Simulation summary

PET-OMat-S (machine-learned potential) gives Ru2HfVN4 in R3m (remark: without LO-TO splitting) a highest optical phonon frequency at Γ of 638 cm^-1. DFT-r2SCAN gives CdSiO3 in Pmma a calculated energy gap of 2.60 eV. When CdSiO3 (P21/c) is measured, the band gap is 5.1 eV (powder, 10 K, synchrotron UV-VUV luminescence excitation edge). vdW-DF-C09 predicts that CsRbLi2Br4 in Imm2, no. 44 (+3.6% shear, axes [100] and [010]) has a strain energy of 0.542 meV per atom and a σ_shear of 0.153 GPa. rev-vdW-DF2 predicts that PF3 in Ama2 (+1.5% biaxial strain in the (100) plane) has a mean atomic volume of 17.3 Å³ per atom.